ordered Hf$_{0.2}$Ti$_{0.8}$N (R$\bar{3}$m)
functional: SevenNet-l3i5 (machine-learned potential)
shear modulus (VRH average): 135.0 GPa
aggregate Young's modulus Y (VRH): 348.4 GPa
C$_{11}$: 441.3 GPa
C$_{12}$: 182.6 GPa
C$_{13}$: 200.7 GPa
C$_{33}$: 443.9 GPa
experiment: Hf0.2Ti0.8N (alloy, Fm-3m): Young's modulus 447 GPa (film, Berkovich nanoindentation)

COZr$_{2}$ (R$\bar{3}$m)
functional: MACE-MPA-0 (machine-learned potential)
shear modulus (VRH average): 101.3 GPa
aggregate Young's modulus Y (VRH): 264.1 GPa
C$_{11}$: 357.4 GPa
C$_{12}$: 163.4 GPa
C$_{13}$: 147.1 GPa
C$_{33}$: 385.1 GPa

Cl$_{2}$KPPb$_{2}$ (P$\bar{6}$m2)
functional: PBEsol
shear modulus (VRH average): 15.49 GPa
aggregate Young's modulus Y (VRH): 40.46 GPa
C$_{11}$: 49.11 GPa
C$_{12}$: 26.89 GPa
C$_{13}$: 23.70 GPa

CdS$_{2}$ (Pa$\bar{3}$), constrained to the ZnS$_{2}$ lattice
functional: PET-MAD-S 1.6 (machine-learned potential)
shear modulus (VRH average): 34.65 GPa
aggregate Young's modulus Y (VRH): 96.45 GPa
C$_{11}$: 220.8 GPa
C$_{12}$: 112.7 GPa
C$_{44}$: 25.52 GPa
polycrystalline Poisson's ratio ν (Hill average): 0.392

CoTi (Pm$\bar{3}$m)
functional: AM05
remark: doubtful
shear modulus (VRH average): 46.46 GPa
aggregate Young's modulus Y (VRH): 129.3 GPa
C$_{11}$: 232.3 GPa
C$_{12}$: 181.9 GPa
C$_{44}$: 69.92 GPa
polycrystalline Poisson's ratio ν (Hill average): 0.392
experiment: shear modulus 54 GPa, Young's modulus 143 GPa, C11 203 GPa (rectangular parallelepiped resonance), C12 129 GPa (rectangular parallelepiped resonance), C44 68 GPa (rectangular parallelepiped resonance)

Sr2HfPbO6 (Fm-3m)
functional: PBE
shear modulus (VRH average): 71.43 GPa
aggregate Young's modulus Y (VRH): 182.7 GPa
C$_{11}$: 264.4 GPa
C$_{12}$: 74.13 GPa
C$_{44}$: 58.88 GPa

CdO (F$\bar{4}$3m)
functional: PET-OMat-S (machine-learned potential)
shear modulus (VRH average): 19.47 GPa
aggregate Young's modulus Y (VRH): 54.56 GPa
C$_{11}$: 104.9 GPa
C$_{12}$: 85.28 GPa
C$_{44}$: 30.72 GPa
polycrystalline Poisson's ratio ν (Hill average): 0.401

K2TaBiS6 (P4/mmm)
functional: SevenNet-0 (machine-learned potential)
shear modulus (VRH average): 18.27 GPa
aggregate Young's modulus Y (VRH): 47.54 GPa
C$_{11}$: 90.98 GPa
C$_{12}$: 27.02 GPa
C$_{13}$: 11.23 GPa
C$_{33}$: 79.92 GPa